At the r²SCAN+rVV10 level, tetragonal AsIn2S in P4/mmm, #123 shows a shear modulus of 42 GPa and an elastic modulus of 107 GPa.
According to HSE, monoclinic S2Sb in C2/m, #12 has a calculated minimum vertical gap between the valence and conduction bands of 1.84 eV.
According to r²SCAN, Sr4HfO6 in R-3c has a mean atomic volume of 15.7 Å3/atom.
According to HISS, GeMgO3 ilmenite has a band gap calculated with HISS of 7.10 eV and a calculated excess of the smallest direct bandgap over the fundamental bandgap at the HISS level of 0.15 eV. In the lab, GeMgO3 (Pbca) shows an optical gap of 5.68 eV (polycrystal, 295 K, diffuse reflectance).